Benchmark for C10H8Cl2MnN2 (Pban)

Volume
- calculated, r2SCAN+rVV10: 10.86 Å³/atom
- expt.: 11.13 Å³/atom (150 K, diffraction)